Computed values

DFT-PBEsol gives CaMn2P2 [I4/mmm] ((100)-layered antiferromagnetic order) a density of states within about 0.4 eV of the Fermi energy of 1.004 states/eV per atom, a largest on-site spin moment of 0.003 μB and a total energy relative to the ferromagnetically initialized calculation of 49.01 meV per Mn atom. As measured, CaMn2P2 (P-3m1) has an ordered moment of 4.2 μB (for Mn, give or take 0.5, at a low temperature, by neutron diffraction, on a single crystal). PET-OMat-S (machine-learned potential) gives Ti4CoAg3 [P4/mmm] (remark: without LO-TO splitting) a highest phonon wavenumber at q = 0 (without LO–TO splitting) of 247 cm-1. DFT (r2SCAN) predicts that SrCoSn2Ge [I4mm] has a bulk modulus of 71 GPa. HISS gives Hf2Zr4FeSn2 [Amm2] a density of states within about 0.2 eV of the Fermi energy of 0.562 states/eV per atom.